Calculated properties

HSE06 hybrid DFT gives grattarolaite (Fe₃O₇P) in R3m, no. 160 (remark: not the ground state; doubtful) a calculated widest gap near the Fermi level of 0.942 eV and a calculated gap between filled and empty levels of 0.272 eV.

HSE06 hybrid DFT predicts that Lu_Sr (site 2 of 2) in GeS₄Sr₂ in P2₁/m, no. 11 (1 in 8) has a calculated widest gap near the Fermi level of 1.364 eV, a calculated gap between filled and empty levels of 0.891 eV, a net spin moment of the cell of 1 μB and a largest spin moment on one atom of 0.181 μB.

HSE06 hybrid DFT gives foordite Nb₂O₆Sn a calculated widest gap near the Fermi level of 2.656 eV and a calculated gap between filled and empty levels of 2.656 eV. Experimentally, Nb2O6Sn (C2/c) has a band gap of 2.4 eV.

HSE06 hybrid DFT predicts that Cl_Se in stannite CdCu₂GeSe₄ in I4̄2m, no. 121 (1 in 16) (remark: doubtful) has a calculated widest gap near the Fermi level of 0.503 eV. In the lab, undoped CdCu2GeSe4 (α, stannite type, I-42m) shows a band gap of 1.2 eV.

HISS+SOC gives neutral Te_Se in MoSe₂Te₆W₃ in P6̄m2, no. 187 (36-atom cell) a calculated widest gap near the Fermi level of 0.509 eV and a calculated gap between filled and empty levels of 0.509 eV.

SCAN+rVV10 gives Si_In in AsInRb in C2/m, no. 12 (1 in 12) a calculated widest gap near the Fermi level of 0.251 eV and a calculated gap between filled and empty levels of 0.000 eV.

DFT-LDA predicts that CdCl₂SSn in Cmcm, no. 63 has a calculated widest gap near the Fermi level of 2.258 eV and a calculated gap between filled and empty levels of 2.258 eV. In the lab, CdCl2SSn (orthorhombic) shows a band gap of 2.87 eV.

DD-RSH-CAM predicts that Si_In in Cd₂InLiTe₄ in I4̄2m, no. 121 (1 in 4) (remark: doubtful: the k-mesh, or the interpolation on it, may be too coarse) has a calculated widest gap near the Fermi level of 1.019 eV, a net spin moment of the cell of 1 μB and a largest spin moment on one atom of 0.144 μB.

AM05 predicts that Y_Zr in Br₂Cl₄Rb₂Zr in C2/m, no. 12 (1 in 4) (remark: doubtful: the moment doesn't fit the electron count, so bands are partly filled on this k-mesh) has a calculated widest gap near the Fermi level of 2.990 eV and a calculated gap between filled and empty levels of 0.000 eV. When undoped Br2Cl4Rb2Zr (alloy, Fm-3m) is measured, the optical gap is 3.78 eV (optical band gap).

DFT-LDA gives I_Cl (site 2 of 2) in Br₂ClIn in P1, no. 1 (1 in 8) a calculated widest gap near the Fermi level of 2.188 eV and a calculated gap between filled and empty levels of 2.188 eV.

HSE06 hybrid DFT gives SnSi7C8 in C2 a calculated widest gap near the Fermi level of 2.332 eV and a calculated gap between filled and empty levels of 2.332 eV.

HSE06 hybrid DFT predicts that neutral Va_Cs in AsCsNa₂ in Pmmn, no. 59 (32-atom cell) has a calculated widest gap near the Fermi level of 0.773 eV and a calculated gap between filled and empty levels of 0.000 eV.

HSE06 hybrid DFT gives Hf_Nb in Nb₃O₆Zr in R3̄, no. 148 (1 in 12) a calculated widest gap near the Fermi level of 1.059 eV, a calculated gap between filled and empty levels of 1.059 eV, a net spin moment of the cell of 1 μB and a largest spin moment on one atom of 0.134 μB.

HSE06 hybrid DFT predicts that BBiS₄Sr in P1̄, no. 2 has a calculated widest gap near the Fermi level of 2.540 eV and a calculated gap between filled and empty levels of 2.540 eV.

HSE06 hybrid DFT predicts that Sb_Se (site 1 of 2) in Cd₅SSe₂Te₂ in Cm, no. 8 (1 in 6) has a calculated widest gap near the Fermi level of 1.180 eV and a calculated gap between filled and empty levels of 0.000 eV.

r²SCAN+SOC gives Ga3AlP2Sb2 in Amm2 a calculated widest gap near the Fermi level of 0.422 eV and a calculated gap between filled and empty levels of 0.422 eV.

HSE06 hybrid DFT gives neutral Va_N (site 2 of 3) in Al₂InN₃ in Cc, no. 9 (36-atom cell) a calculated widest gap near the Fermi level of 1.938 eV, a calculated gap between filled and empty levels of 0.720 eV, a net spin moment of the cell of 1 μB and a largest spin moment on one atom of 0.072 μB.

DFT (PBEsol) gives Al_Zn (next to 4 Te) in STe₂Zn₃ in C222, no. 21 (1 in 12) a calculated widest gap near the Fermi level of 0.317 eV and a calculated gap between filled and empty levels of 0.000 eV.

HSE06+D3(BJ) predicts that Bi substituting for Se (next to 1 Ga and 2 In) in In3GaSe2S2 in Cm (1 in 6) has a calculated widest gap near the Fermi level of 0.538 eV, a calculated gap between filled and empty levels of 0.493 eV, a net spin moment of the cell of 1 μB and a largest spin moment on one atom of 0.254 μB.

DFT-LDA predicts that post-perovskite MgGeO3 in Cmcm has a calculated widest gap near the Fermi level of 2.801 eV and a calculated gap between filled and empty levels of 2.801 eV. In experiments on MgGeO3 (Pbca), the optical gap is 5.68 eV (polycrystal, 295 K, diffuse reflectance).

HSE06+D3(BJ) gives In_Sb (5-fold site) in stibnite (S₃Sb₂) (1 in 16) a calculated widest gap near the Fermi level of 1.711 eV and a calculated gap between filled and empty levels of 1.711 eV. In the lab, undoped S3Sb2 (Pnma) shows a band gap of 1.7 eV (0 K).

HSE06+D3(BJ) predicts that I substituting for Te in WMoS3Te in R3m (1 in 4) has a calculated widest gap near the Fermi level of 0.728 eV and a calculated gap between filled and empty levels of 0.000 eV.

r²SCAN-L gives a neutral Al-on-In antisite (site 2 of 2) in In3AlSb4 in Amm2 (32-atom cell) a calculated widest gap near the Fermi level of 0.358 eV and a calculated gap between filled and empty levels of 0.358 eV.

HSE06 hybrid DFT predicts that Ba_Sr in B₂Cu₂O₆Sr in I4/mcm, no. 140 (1 in 4) (remark: not the ground state) has a calculated widest gap near the Fermi level of 3.339 eV, a calculated gap between filled and empty levels of 3.339 eV, a net spin moment of the cell of 8 μB and a largest spin moment on one atom of 0.733 μB.

r2SCAN meta-GGA predicts that P_N (site 5 of 8) in N₆Zn in P1, no. 1 (1 in 24) (remark: doubtful: the cell isn't fully relaxed) has a calculated widest gap near the Fermi level of 2.602 eV and a calculated gap between filled and empty levels of 2.602 eV.

HSE06 hybrid DFT predicts that C substituting for S (next to 2 Ag and 2 Ge) in Ag2GeS3 in Cm (1 in 18) has a calculated widest gap near the Fermi level of 1.086 eV and a calculated gap between filled and empty levels of 0.639 eV. Measurements on undoped Ag2GeS3 (Cmc21) find a band gap of 1.98 eV (optical absorption edge).

rMS-RPBEl gives S_Se in BeSe in P3̄m1, no. 164 (1 in 18) a calculated widest gap near the Fermi level of 3.278 eV and a calculated gap between filled and empty levels of 3.278 eV. In experiments on undoped BeSe (F-43m), the band gap is 4.0 eV.

DFT-LDA predicts that high-pressure clinoenstatite (MgSiO3) in C2/c has a calculated widest gap near the Fermi level of 4.649 eV and a calculated gap between filled and empty levels of 4.649 eV. In experiments on MgSiO3 (enstatite, Pbca), the band gap is 8.8 eV (300 K, normal-incidence specular reflectance).

HSE06 hybrid DFT predicts that Cd substituting for Ge in MgGeP2 in I-42d (1 in 8) has a calculated widest gap near the Fermi level of 2.017 eV and a calculated gap between filled and empty levels of 0.000 eV. Experiment gives undoped MgGeP2 (sphalerite, F-43m) a band gap of 2.0 eV.

r2SCAN meta-GGA gives Sb substituting for Te in Ge4Se3Te in Pmn21 (1 in 4) a calculated widest gap near the Fermi level of 0.600 eV and a calculated gap between filled and empty levels of 0.000 eV.

DFT-LDA predicts that Ge₂Si₁₃Sn in P4̄2m, no. 111 has a calculated widest gap near the Fermi level of 0.211 eV and a calculated gap between filled and empty levels of 0.211 eV.

r2SCAN meta-GGA predicts that a neutral F interstitial in Cd3S2Se in P63mc (36-atom cell) has a calculated widest gap near the Fermi level of 1.384 eV and a calculated gap between filled and empty levels of 0.000 eV.